r2SCAN meta-GGA predicts that the (11-20) surface of Ca4NiO6 (space group R-3c) (no spin) has an ionization potential of 4.22 eV.
HSE06+D3 predicts that Sc2TeO6 (space group P321, trigonal) has a net spin moment of 0.00 μB/atom.
HSE06 hybrid DFT predicts that Cu2HgSiSe2S2 (space group C2, monoclinic) has a theoretical minimum direct band gap of 1.23 eV.
DD-RSH-CAM with spin-orbit coupling gives In2GeSe2 (space group P-3m1, trigonal) a theoretical bandgap energy of 1.08 eV.
r2SCAN+rVV10 predicts that Hg2Ru2O7 (space group Fd-3m, cubic) has an average volume per atom of 12.0 Å³ per atom. Measurements on it find a volume of 12.06 Å³/atom (293 K, diffraction).
r2SCAN+rVV10 gives Ba2MoO5 (space group Pnma, orthorhombic) an average volume per atom of 15.0 Å³ per atom.
rev-vdW-DF2 gives ScAlTe3 (space group Cmc2_1, orthorhombic) an average volume per atom of 31.2 Å³ per atom.
learned potential, on a structure that it relaxed and DFT didn't gives the (001) surface of Nb5Ge3 (space group I4/mcm) (slab: large) a MLIP adsorption energy of H (MLIP-relaxed structure, no DFT relaxation) of -0.99 eV.